First-principles data

monoclinic W₃Ge₂Si₄ (C2/m), point defect Al_{Si} (next to 2 Ge, 3 Si and 5 W), substituted fraction x = 1/12 / r²SCAN+SOC (remark: doubtful: it includes the strain energy of another functional's geometry) / substitution energy -0.1 eV
B1 tantalum carbide / r²SCAN (remark: doubtful) / D(E) averaged from about 0.4 eV below to about 0.4 eV above E_F 0.305 states/eV per atom
TaS₂ (tantalum disulfide), sheet / PBEsol / cell length a 3.297 Å / mean nearest-neighbor separation 2.460 Å / geometric thickness (center to center of the outermost atoms) 3.116 Å / mean Ta–neighbor distance (6 nearest neighbors) 2.460 Å
tetragonal LiFeO₂ (lithium iron(III) oxide) (I4₁/amd) / PBEsol / D(E) averaged from about 0.4 eV below to about 0.4 eV above E_F 0.645 states/eV per atom / spin polarization ratio near the Fermi energy -47.59 % / largest atomic spin magnetic moment 2.688 μB; vs experiment: ordered moment = 4.5 μB (tetragonal, for Fe, 77 K)
MnBi2Te4 (R-3m), sheet, 1 layer / SevenNet-0+D3(BJ) (machine-learned potential) / formation energy -0.2 eV per atom
orthorhombic MoHfO₅ (Pmn2₁), (100) facet, film thickness 7.7 Å / PBE0@PBE / VBM depth below vacuum 8.6 eV
kotulskite (palladium monotelluride) (P6₃/mmc), (11-20) facet, film thickness 10.5 Å / LDA / D(E) averaged from about 0.2 eV below to about 0.2 eV above E_F 0.567 states/eV per atom
trigonal Al₃In₃P₂Sb₄ (P3m1), point defect v_{In}⁰ (next to 4 Sb), pure-element reservoirs, 36-atom supercell / PBE (remark: doubtful) / E_f 1.2 eV
rhombohedral B₂CSe (R3m), point defect v_{Se}⁰, 28-site supercell / r²SCAN+rVV10 / calculated widest DOS gap near the Fermi level E_F 1.776 eV / calculated E_LUMO − E_HOMO 1.776 eV
Sn2GeSTe2 (P3m1), (11-20) surface, 4.2 Å film / PBE (remark: doubtful: it includes the strain energy of another functional's geometry) / surface energy 0.1 J/m2
tetragonal AlGaSb₂ (P-4m2), (100) facet, film thickness 6.5 Å / PBEsol (remark: doubtful) / work function Φ 4.8 eV
rhombohedral TlSbTe₂ (thallium antimony telluride) (R-3m), (11-20) facet, film thickness 4.5 Å / PBE / CBM depth below vacuum 3.5 eV
rhombohedral Ga₂SeS (R3m), sheet, 2-layer slab / r²SCAN+D3(BJ) (remark: doubtful) / CBM depth below vacuum 4.1 eV
IrO2 (P42/mnm), (001) surface, 4.7 Å film / PBEsol / work function Φ 4.9 eV
orthorhombic AlGa₂In₅Sb₈ (Amm2), point defect Si_{Ga}, substituted fraction x = 1/4 / PBE+D3 (remark: doubtful: it includes the strain energy of another functional's geometry) / substitution energy 1.1 eV
α-Ti (P63/mmc), (0001) surface, 18.6 Å film / PBEsol / D(E) averaged from about 0.2 eV below to about 0.2 eV above E_F 1.410 states/eV per atom
cubic Ag (silver) (Fm-3m), (110) facet, film thickness 7.2 Å / SCC-DFTB (tight binding) / surface energy 1.3 J/m2; vs experiment: Ag (Fm-3m): mean surface energy = 1.14 J/m²
rhombohedral bismuth telluride, sheet, 2-layer slab / LDA / conduction-band effective mass 0.08 m_e
pyrite-type nickel disulfide (Pa-3), point defect Sn_{Ni}, substituted fraction x = 1/8 / SCAN (remark: doubtful: it includes the strain energy of another functional's geometry) / substitution energy 1.6 eV
trigonal PbSiC₂ (P3m1), (11-20) facet, film thickness 5.1 Å / PBE / mean nearest-neighbor separation 1.961 Å / film thickness t from the outermost nuclear positions 4.270 Å / minimum interatomic distance 1.596 Å
trigonal Al₆As₂PSb₃ (P31m) / PBE / G_VRH 34.02 GPa / Young's modulus (Voigt–Reuss–Hill average) 85.29 GPa / highest phonon frequency at q = 0 for the cell used in the calculation 390.0 1/cm
trigonal PbSi₃C₄ (P3m1), (11-20) facet, film thickness 8.1 Å / PBEsol / CBM depth below vacuum 4.1 eV
cubic In₄AsP₃ (P-43m), point defect v_{As}⁰, 32-site supercell / LDA (remark: doubtful) / total spin magnetic moment of the cell 0.075 μB / largest atomic spin magnetic moment 0.008 μB
La3BiAl4O12 (Im-3m) / LDA (remark: doubtful: it includes the strain energy of another functional's geometry) / formation energy referenced to the Pm-3m phases of LaAlO₃ and BiAlO₃ -2.714 meV per atom
monoclinic BiSbSTe₂ (C2/m), (010) facet, film thickness 4.2 Å / PBE / mean nearest-neighbor separation 2.648 Å / film thickness t from the outermost nuclear positions 3.652 Å / minimum interatomic distance 2.421 Å
monoclinic CoPt₃Si₄ (Cm) / r²SCAN / density ρ 11.10 g cm⁻³ / mean nearest-neighbor separation 2.338 Å / cell length a 10.85 Å / b-axis lattice constant 7.048 Å / cell parameter along the c axis 5.917 Å / angle between the a and c axes of the conventional cell 90.07 °
cubic Mo (molybdenum) (Im-3m), (110) facet, film thickness 13.4 Å / PBEsol (remark: doubtful: it includes the strain energy of another functional's geometry) / surface energy 3.2 J/m2; vs experiment: Mo (Im-3m): mean surface energy = 3 J/m²
monoclinic Cu₂AgCo₂ (C2/m) / PBEsol / formation energy 0.3 eV per atom
monoclinic MoZrSe₄ (Cm), sheet, layer count 1 / PBE+D3(BJ) / D(E) averaged from about 0.2 eV below to about 0.2 eV above E_F 0.562 states/eV per atom
TiSnSe4 (P2/m) / PBE+D3(BJ) / D(E) averaged from about 0.2 eV below to about 0.2 eV above E_F 0.293 states/eV per atom
monoclinic SbSn₂ (P2) / PET-OMAD-S (machine-learned potential) / formation energy 0.0 eV per atom
orthorhombic PdLi₂O₂ (Immm), (010) facet, film thickness 5.7 Å / MACE-MPA-0+D3(BJ) (machine-learned potential) / surface energy 1.2 J/m2